Calculated properties

Formula & Symmetry & Case & observed & Theory & Remark & Result \\
\hline
clean Mo(110) + 1.2 S/nm² & - & recoil ejection of MoS from the surface, outward normal recoil on the MoS moiety as a whole, bridging ligands shared with neighbours included, surface coordination 10 Mo-Mo/3 S-Mo, Mo 1.66 Å down from the highest atom, 0.84 nm² surface cell, 0 K, 10.77 eV, one trajectory, ejecta defined as the kicked atoms with ligands still bound, less any that have separated & - & r²SCAN molecular dynamics & - & force pulling the departing fragment back (at 173.78 fs) 0.57 eV/Å; force pulling the departing fragment back (at 178.03 fs) 0.53 eV/Å; force pulling the departing fragment back (at 233.24 fs) 0.25 eV/Å \\
α-quartz SiO2(0001) with 9.7 geminal silanols per nm², after 6.3 exchanges per nm² of OH for Cl & - & one impact of a neutral 25 eV Ar atom, incident along the normal, aimed at a point 0.1 Å from the highest Si atom, on a line that passes 1.97 Å from Cl 2.7 Å above the top and 1.32 Å from H 1.7 Å above the top, slab at 0 K, depths below the host's highest atom, negative above it & - & r²SCAN molecular dynamics & the total energy wasn't well conserved; one trajectory, not a mean & kinetic energy of the projectile (at 37.8 fs) 21.19 eV; kinetic energy of the projectile (at 44.2 fs) 16.90 eV; kinetic energy of the projectile (at 51.1 fs) 6.22 eV; kinetic energy of the projectile (at 89.9 fs) 0.37 eV; kinetic energy of the projectile (at 211.4 fs) 0.18 eV; kinetic energy of the projectile (at 290.9 fs) 0.72 eV \\
single Si adatom on H/Ru(0001) (θ_H = 1 ML in fcc hollows) & - & - & - & RPBE & the same calculation in r2SCAN+rVV10 missed its lab check on barriers & hopping diffusion barrier in the easiest direction 0.707 eV \\
single Ni adatom on 3%-biaxially-tensile-strained monolayer WS2 & - & - & - & rev-vdW-DF2 & the same calculation in r2SCAN+rVV10 missed its lab check on barriers & hopping diffusion barrier in the easiest direction 0.803 eV \\
wurtzite aluminum nitride & - & Ta_Al, q = +1, S = 1/2, approximate Cs symmetry & - & r²SCAN on HSE06 geometries & - & net spin on all the Al atoms 0.11 electrons; net spin on all the N atoms 0.23 electrons; net spin on all the Ta atoms 0.66 electrons \\
the gas-phase ligand exchange Sn(C2H5)2(CH3)2 + Zn(C2H5)2 → Sn(C2H5)3(CH3) + Zn(C2H5)(CH3) & - & - & - & ωB97X-D3(BJ) & - & Sn-C distance (new bond in the first product) 2.14 Å; Sn-C Mayer bond order (new bond in the first product) 0.98; Hirshfeld charge on the Sn in the first product 0.49 e; Zn-C distance (new bond in the second product) 1.94 Å; Zn-C Mayer bond order (new bond in the second product) 1.01; Hirshfeld charge on the Zn in the second product 0.48 e \\
In-Ga-O in the amorphous phase (In:Ga at. ratio 3:1) & - & O atom (bonded to 2 In and 1 Ga at 1.86 to 2.12 Å), no defects, quench #7 & - & LAK on r²SCAN geometries & such values missed their lab check; a learned potential made the glass & quadrupole coupling C_Q of ¹⁷O 5.95 MHz \\
trigonal Ni2Al3 & P-3m1 & B_i, B on the Ni site with the host atom pushed off it, p(B2H6) = p(H2) = 1 bar, assuming no compound formation & - & r2SCAN & not checked against measurements; the lowest interstitial has a host atom off its site, which may take a high barrier to reach; in the undisturbed crystal it would dissolve less, bind to vacancies more strongly and perhaps move faster; beyond the dilute limit, so only a formal value & log10 of the solubility in B atoms per host atom (800 °C) -1.3 \\
the first transition state in the aqueous cleavage of the Si-Si bond of SiH(OSiH3)2-SiH3 (a cluster model of silicon's native oxide) by water (helped by H3PO4) & - & 3 further explicit waters, etchant at 1 mol/L, associative path; at this point: Si-O forms and H transfer & - & ωB97M-V/SMD//B3LYP-D4 & - & Si-Si Wiberg bond order (bond to the leaving group) 0.92; intrinsic atomic orbital charge on the central Si 1.20 e; intrinsic atomic orbital charge on the leaving Si 0.31 e; Si-O Wiberg bond order (forming bond) 0.41 \\
β-Si3N4 (0001) slab, Si-H coverage 6.0 nm⁻² and NH coverage 6.0 nm⁻² & - & etch step (*N)2(*NH)SiH + HF(g) + HF(g) → (*N)2SiHF···*NH2 + HF(g) (HF adding across the Si-N back bond (to *NH), with a second HF as the proton's relay), 1.50 nm² surface cell & - & r²SCAN+rVV10 & - & zero-point correction to the activation barrier (from the adsorbed state) 0.05 eV; zero-point correction to the transition-state energy (relative to the separated reactants) 0.19 eV; zero-point correction to the co-adsorption energy of both molecules before reaction 0.14 eV; zero-point correction to the reaction energy (from the separated reactants to the separated products) 0.17 eV \\
hydroxylated monoclinic ZrO2 (-111) with terminal OH, bridging OH and H2O densities of 2.3, 2.3 and 2.3 nm⁻² respectively & - & reaction O-H* + WF6 → O-WF5* + HF (first ligand exchange), 1.33 nm² supercell & - & HSE06-D3(BJ)//r²SCAN+rVV10 & r2SCAN+rVV10 missed its lab check on barriers; a higher saddle may lie on the way; the saddle covers only a later part of the step & activation barrier (from the adsorbed state) 0.46 eV; transition-state energy (relative to the separated reactants) -1.39 eV; overall barrier (largest rise from any state to a later one, desorption included) 0.56 eV \\
cubic yttria & - & Ca_Y–Zr_Y pair, charge +1, spin 1/2, on the Y site with 6 O at a mean 2.28 Å and the Y site with 6 O at a mean 2.28 Å, about C1 symmetry, nucleus: Y with 6 O at 2.17 to 2.54 Å, 2.54 Å from the atom with the most spin & - & HSE06 & - & net spin on the atom (in its Voronoi cell) -0.002 electrons; net s spin on the atom (in its PAW sphere) -0.002 electrons; net p spin on the atom (in its PAW sphere) 0.004 electrons; net d spin on the atom (in its PAW sphere) -0.005 electrons; net f spin on the atom (in its PAW sphere) 0.004 electrons \\
hydrogenated amorphous silicon carbonitride (SiCN:H) with 21% H (modelled as Si46N32C26H28) & - & one Kr atom, at one cell's bottleneck, in a ring of 10 Si, 7 C and 3 N atoms, centred 1.73 Å from the nearest atom of the undisturbed glass, closest contact Kr to H 2.34 Å & - & rev-vdW-DF2 on r²SCAN+rVV10 geometries & not checked against measurements; the glass is a bond-switching model & barrier to permeation (highest point of the easiest path through the glass, relative to the free gas) 1.19 eV \\
cubic Ni (nickel) & Fm-3m & (331) face, vicinal to (111), no surface reconstruction & Ni (Fm-3m): mean surface energy = 2.28 J/m² (crystal-vapor) & RPBE on rescaled PBEsol geometries & not checked against measurements & surface energy 1.95 J/m2 \\
GaSb (F-43m) at a substitutional C doping level of 2.7×10²⁰ cm⁻³ (Sb-site dopant fraction x = 1.56%) & - & without spin-orbit coupling, r2SCAN+rVV10 cell size and shape kept as before doping, periodically spaced neutral dopants & - & TASK on r²SCAN geometries & the same calculation in HSE06 missed its lab check & calculated change in the band gap (undoped host with as many holes in jellium) 0.000 eV; rise of the absorption edge (undoped host with as many holes in jellium) 0.321 eV; optical effective mass (undoped host with as many holes in jellium) 0.293 m_e; unscreened plasma energy (undoped host with as many holes in jellium) 1.14 eV \\
GaN(10-10) with every surface Ga capped by one NH2 and every surface N by one H & - & reaction NH2* + HCOOH → O2CH* + NH3 (surface group's replacement), 0.99 nm² supercell & - & HSE06-D3(BJ)//r²SCAN+rVV10 & the saddle covers only a later part of the step & calculated gap of the thin slab with its surface states (at the transition state) 3.58 eV \\
In-Zn-O in the amorphous phase (In:Zn at. ratio 1:5) & - & O atom (bonded to 2 In and 2 Zn; 3.70 Å from the defect) at an O vacancy (charge +2; the missing O was bonded to 4 Zn; nearest metals Zn at 1.9 Å, Zn at 1.9 Å, Zn at 2.1 Å, Zn at 2.3 Å and Zn at 3.4 Å) & - & r2SCAN & not checked against measurements; a learned potential made the glass; includes a lasting rearrangement of the glass; without the cell's charged background, about 0.2 eV higher per unit of positive charge; with the core hole its sign may differ & initial-state O 1s binding-energy shift (relative to its element's mean in the defect-free film) -0.86 eV; initial-state O 1s binding-energy shift (relative to the same atom without the defect) -0.13 eV \\
bixbyite Dy2O3 & - & Rh on Dy's site, on the 8a site with 6 O neighbours at a mean 2.28 Å & - & DD-RSH-CAM & less sure for a partly filled d or f shell; the host's gap may be too wide & transition level above valence band (+2/+1) 1.46 eV; transition level below conduction band (+2/+1) 5.26 eV; transition level above valence band (+1/0) 2.52 eV; transition level below conduction band (+1/0) 4.21 eV; transition level above valence band (0/-1) 4.64 eV; transition level below conduction band (0/-1) 2.09 eV \\
hexagonal TiRuP & P-62m & - & a = 6.325 Å (powder X-ray diffraction) & PBEsol & the lattice has imaginary phonons at 295 K in one or more functionals & lattice constant a 6.201 Å; lattice constant c 3.6284 Å \\
rearranged form of amorphous HfO2 with F, then modified (added HF: 1.7 per nm²) & - & recoil ejection of HfF5 from the surface, kick along the outward normal to the entire HfF5 group with the ligands it shares with neighbours, 1 Hf–O and 4 F–Hf surface bonds, Hf 1.84 Å beneath the top atom, cell area 1.19 nm², 0 K & - & r²SCAN molecular dynamics & not checked against measurements; may be off, as the trajectory didn't conserve energy well; a learned potential made the glass & outward kinetic energy left to the HfF4 once it has escaped (estimated after a recoil of 10.25 eV) 0.19 eV \\
amorphous SrTiO3 network & - & reaction Sr-O + HF → Sr-F + H-O of one molecule with one Sr-O bond, for cleavage of one typical Sr–O bond of length 2.59 Å, Sr center bound to 7 O, departing O bound to 1 Ti and 3 Sr, angles at O of 106°, 110° and 118° to the bond & - & PBE0-D3(BJ) on r²SCAN+rVV10 geometries & a learned potential made the glass; the molecule falls apart with no barrier; the attacked bond doesn't fully break & calculated gap of the cell at Γ (in the product) 5.38 eV \\
Ga-Zn-O in the amorphous phase (Ga:Zn at. ratio 5:1) & - & Ga atom (bonded to 5 O; 3.55 Å from the defect) at interstitial H (charge -1; as H on metal; nearest metals Ga at 1.5 Å, Ga at 2.7 Å, Ga at 2.8 Å, Ga at 3.2 Å and Zn at 3.4 Å) & - & HSE06 on r²SCAN geometries & such values missed their lab check; a learned potential made the glass; usually not the lowest form at this charge & quadrupole coupling C_Q of ⁷¹Ga -26.6 MHz \\
(2×1)-reconstructed Si(100) surface with each dimer atom capped by a single Cl & - & etch step (*Si)2(*SiCl)SiCl + Cl(g) → Si-Cl-Si, with the radical bridging the two atoms whose bond has parted (Cl• breaking the Si-Si dimer bond; doped with As; As in place of a subsurface Si, two bonds from the site), 1.18 nm² surface cell & - & r²SCAN+rVV10 & for very heavy doping, and the dopant's effect is uncertain by about 0.1 eV & change in the cell's outward dipole (after the step, with any gaseous product gone, from the surface before the step) 0.23 e Å \\
cubic Ir (iridium) & Fm-3m & randomly distributed substitutional Re on Ir sites, concentration of 2.9 per 100 host sites, no thermal vibrations, isotropic average & - & PBEsol + Kubo-Greenwood & spin-orbit coupling, which is left out, would probably raise it & residual resistivity 3.7 μΩ cm; residual resistivity per defect concentration 1.3 μΩ cm per % of sites \\
tetragonal NbAs (niobium arsenide) & I4_1md & unsupported (112) film with a thickness of 0.68 nm, made, 6 atomic planes, asymmetric terminations, Nb-terminated upper surface with an ordered array of 3.2 F adatoms per nm², 300 K, current parallel to [1-10] & - & PBEsol on rescaled r²SCAN geometries & not checked against measurements; functionals differ widely on its moments & ballistic conductance per width 3.06 G₀/nm; ballistic conductance per cross-sectional area 0.352 ×10¹⁵ S/m²; ratio to the bulk's ballistic conductance per area 5.72; ratio to the bulk's conductivity (at the same constant relaxation time) 2.18; share of the ballistic conductance in the majority spin channel 60 %; ratio to the clean film's ballistic conductance (along the same crystal direction) 0.860 \\
Hf0.5Zr0.5O2:N,F in the polar Pca21 orthorhombic phase, 1.56% N and 1.56% F anion-site substitution & - & zero stress, single Hf16Zr16O62NF SQS, homogeneous polarization switching via Pbcm, O ions crossing the cation planes & - & LDA & the same calculation in r2SCAN+rVV10 missed its lab check; real films switch at far lower fields & intrinsic coercive field from the path's steepest slope (forward) 18.2 MV/cm; intrinsic coercive field from the path's steepest slope (backward) 18.4 MV/cm \\
RhCl(CO)2 on the Si-terminated RhSi(011) surface (MnP type, axes b < a < c) with a precoverage of 7.6 Cl per nm² & - & surface cell area 1.58 nm² & - & r²SCAN+rVV10//rev-vdW-DF2 & the same calculation in rev-vdW-DF2 missed its lab check on clean surfaces; the layer rearranges into a higher form than its reference, and a lower one may exist; an adsorbed state may be short-lived; it may split as it lands & change in adsorption energy from the clean surface (positive if weaker) 1.48 eV \\
intermediate of the gas-phase reaction Hf(CH3O)3Cp + Si(OH)3(Si(OH)3) → Hf(Si(OH)3)(CH3O)2Cp + Si(OH)3(OCH3) & - & singlet, whose only reacting bonds are the old Hf-O and the new Si-O; second reactant: a molecular model of an oxygen vacancy, which is an Si-Si bond; surface modeled: silica & - & PW6B95-D3(BJ)//ωB97X-D3(BJ) & not checked against measurements & enthalpy at 298 K relative to the separated reactants -41.0 kJ/mol \\
rutile (titania) & - & Y_Ti, M_tot = 1 μ_B at q = 0, M_tot = 0 μ_B at q = -1 & - & HISS & depends on the cell's size & mass-weighted displacement ΔQ between the charge states (0/-1) 2.77 amu^½ Å; largest displacement of an atom between the charge states (0/-1) 0.19 Å \\
CH3C_ads → CH2C_ads + H_ads on aluminum-terminated NiAl(100) & - & - & - & rev-vdW-DF2 & - & C-H distance in the transition state (breaking bond) 1.51 Å; magnitude of the transition state's imaginary frequency (rigid slab) 974 cm-1; net Bader charge on the adsorbate in the transition state -1.88 e; zero-point correction to the forward barrier -0.15 eV \\
a-In–Ga–Zn–O with cation ratio In:Ga:Zn = 3:1:2 & - & Zn atom (bonded to 4 O; 2.50 Å from the defect) at an O vacancy holding two H (charge +2; as one H on metal and a hydroxyl; the missing O was bonded to 1 In and 2 Zn; nearest metals Zn at 1.9 Å, Zn at 2.0 Å, In at 2.1 Å, In at 3.3 Å and Ga at 3.4 Å) & - & r2SCAN & such values missed their lab check; a learned potential made the glass & quadrupole coupling C_Q of ⁶⁷Zn 18.5 MHz; field-gradient asymmetry η 0.86 \\
deprotonation of [La(C6H5O7)(H2O)6] to [La(C6H5O7)(OH)(H2O)5]⁻ and H⁺ in aqueous solution & - & ligand, in any protonation state: citrate & - & LC-ωPBE-D3(BJ)/SMD//B3LYP-D4 with no outer waters and a literature proton hydration energy & the same calculation in ωB97M-V/SMD missed its lab check; the method's mean absolute error on like measurements is 4.1 log units & pKa at 25 °C 15.1 \\